Ta<sub>2</sub>Si<sub>3</sub>C<sub>5</sub> (R3m, rhombohedral); PBEsol; V/N 12 Å³ per atom
Ga<sub>2</sub>In<sub>3</sub>As<sub>5</sub> (I-4m2, tetragonal), -1.5% isotropic strain within the (100) plane; optB88-vdW; V/N 27 Å³ per atom
V<sub>2</sub>CrInO<sub>8</sub> (C2/m, monoclinic), -1% isotropic strain within the (001) plane; PBEsol; V/N 12 Å³ per atom
Ge<sub>2</sub>BiSbTe<sub>5</sub> (P1, triclinic), P1 ordering, 33% unlike pairs; SevenNet-l3i5 (machine-learned potential); V/N 33 Å³ per atom
Al<sub>2</sub>InAs<sub>3</sub> (P3m1, trigonal), +2.4% [0001] uniaxial strain; PBE+D3(BJ); V/N 25 Å³ per atom
Co4SiGe3 (R3); PBEsol; V/N 12 Å³ per atom
Sc<sub>2</sub>YN<sub>3</sub> (P4/mmm, tetragonal), -0.75% isotropic strain within the (100) plane; LDA; V/N 12 Å³ per atom
AlGa<sub>2</sub>In<sub>2</sub>Sb<sub>5</sub> (Imm2, orthorhombic), +3% isotropic strain within the (001) plane; SevenNet-l3i5 (machine-learned potential); V/N 33 Å³ per atom
PtK<sub>2</sub>C<sub>2</sub> (P-3m1, trigonal), +1% isotropic strain within the (0001) plane; PBE; V/N 25 Å³ per atom
NbTa<sub>5</sub>C<sub>6</sub> (C2/m, monoclinic); PET-OMAD-S (machine-learned potential); V/N 11 Å³ per atom
Ag<sub>3</sub>Au (Pmmn, orthorhombic), -2.4% [010] uniaxial strain; PET-OMat-S (machine-learned potential); V/N 18 Å³ per atom
TiWCo6 (P4/mmm); EAM (force field); V/N 12 Å³ per atom
NaCl-type NaBr; PBEsol; V/N 26 Å³ per atom; vs measured: volume 26.65 Å³/atom (305 K, diffraction)
SnGe<sub>3</sub>S<sub>4</sub> (Cmmm, orthorhombic); MACE-MPA-0 (machine-learned potential); V/N 21 Å³ per atom
WCa<sub>2</sub>TeO<sub>8</sub> (I-4, tetragonal), -1% isotropic strain within the (100) plane; MACE-MPA-0 (machine-learned potential); V/N 14 Å³ per atom
SnNiCuAg (Pmm2, orthorhombic); PBE; V/N 16 Å³ per atom
hexagonal-diamond Ge (P6<sub>3</sub>/mmc, hexagonal), -2.4% isotropic strain within the (10-10) plane; MACE-MPA-0+D3(BJ) (machine-learned potential); V/N 22 Å³ per atom; vs measured: unstrained Ge (Fd-3m): volume 22.64 Å³/atom (298 K, diffraction)
Sn<sub>8</sub>AuCu (C222, orthorhombic); PBEsol; V/N 24 Å³ per atom
HfSiO<sub>4</sub> (P2, monoclinic), -2.25% [010] uniaxial strain; PET-OMAD-S (machine-learned potential); V/N 18 Å³ per atom; vs measured: unstrained HfSiO4 (I41/amd): volume 10.73 Å³/atom (diffraction)
Ti<sub>4</sub>C<sub>3</sub>N (Pm-3m, cubic), +3% [001] uniaxial strain; r2SCAN; V/N 10 Å³ per atom
Hg5SeTe4 (Cm); PBEsol; V/N 33 Å³ per atom
PtNi<sub>4</sub>Si<sub>3</sub> (R3, rhombohedral); PBE; V/N 12 Å³ per atom
MgCd3S2Se2 (Cm); PET-OMAD-S (machine-learned potential); V/N 26 Å³ per atom
SnHfSr<sub>2</sub>O<sub>6</sub> (P4/mmm, tetragonal); PBE; V/N 14 Å³ per atom